LaCu₃O₂(CO₃) [R3m] by r2SCAN+rVV10 => D_calc 4.40 g/cm^3, ΔE vs. competing phases 99 meV atom⁻¹, cohesion energy 5.48 eV per atom
α-Zn₃(PO₄)₂ by r2SCAN => magnetic moment 0.00 μB/atom
CaZrWN4 [P-1] by r2SCAN => D_calc 6.00 g/cm^3, cohesion energy 6.26 eV per atom
SiO₂ [I4̄3m] by r2SCAN => volume 18.7 Å³/atom [expt.: SiO2 (P3121): volume = 12.58 Å³/atom (diffraction)]
GeSi2N4 [Cc] by r2SCAN => D_calc 3.96 g/cm^3, ΔE vs. competing phases 3 meV atom⁻¹
Ca₅Cu₆O₁₂ [P2/c] by r2SCAN+U => magnetic moment 0.00 μB/atom
Ni₂MoSe₅ [P3̄] by r2SCAN+rVV10 => largest local moment 0.88 μ_B, J_s 0.03 T, modulus of the electron spin polarization P(E_F) 54 %
ScHgIn [P6₃/mmc] by r2SCAN => formation energy per atom -0.38 eV per atom
CuIn₂GeO₆ [Amm2] by r2SCAN => volume 11.5 Å³/atom
W₂Te₃ [C2/m] by r2SCAN+rVV10 => formation energy per atom 0.05 eV per atom
Mg₃SiPN₅ [P6₃mc] by r2SCAN+rVV10 => volume 13.2 Å³/atom
Sc₄MgSi₂ [P4/mmm] by r2SCAN => largest local moment 0.22 μ_B, J_s 0.00 T, modulus of the electron spin polarization P(E_F) 0.00 %, energy of the lowest non-ferromagnetic order relative to the ferromagnetic state -7 meV per magnetic atom
Pa₂CuC₂ [I4/mmm] by r2SCAN => D_calc 11.57 g/cm^3, ΔE vs. competing phases 72 meV atom⁻¹, cohesion energy 6.76 eV per atom, density of states at the Fermi level 0.70 per eV per atom
YSnON [R3m] by r2SCAN+rVV10 => D_calc 5.63 g/cm^3, ΔE vs. competing phases 244 meV atom⁻¹, cohesion energy 5.60 eV per atom
RuTe2 [Pa-3] by r2SCAN+rVV10 => volume 22.0 Å³/atom [expt.: volume = 21.75 Å³/atom (diffraction)]
MgBe₆C₂N₂ [R3m] by AFQMC on cohesion (against r2SCAN) => AFQMC correction to the cohesive energy -0.24 eV per atom
Fe5B2P [I4/mcm] by r2SCAN => r2SCAN saturation magnetization μ_0M_s 1.66 T, anisotropy field μ0H_A (self-consistent r2SCAN) 0.3 T, self-consistent r2SCAN energy-product limit 283 kJ/m³, dimensionless magnetic hardness calculated self-consistently with r²SCAN 0.28
In₉B [P6₃/mmc] by r2SCAN => volume 26.6 Å³/atom
MgHg₇Te₈ (001) surface [P4̄m2] by r2SCAN+rVV10 => surface energy γ 0.24 J m-2
r-BS [R-3m] by r2SCAN+rVV10 => magnetic moment 0.00 μB/atom
BaCo₄Pt₂ [P3̄] by r2SCAN => volume 17.3 Å³/atom
LaZr3N5 [Cmcm] by r2SCAN => D_calc 6.59 g/cm^3, ΔE vs. competing phases -22 meV atom⁻¹, cohesion energy 6.82 eV per atom
CrTa9Nb2S6 [Pma2] by vdW-DF3-opt2 => magnetic moment 0.00 μB/atom
orthorhombic Bi₂Se₃ by r2SCAN+D4 => magnetic moment 0.00 μB/atom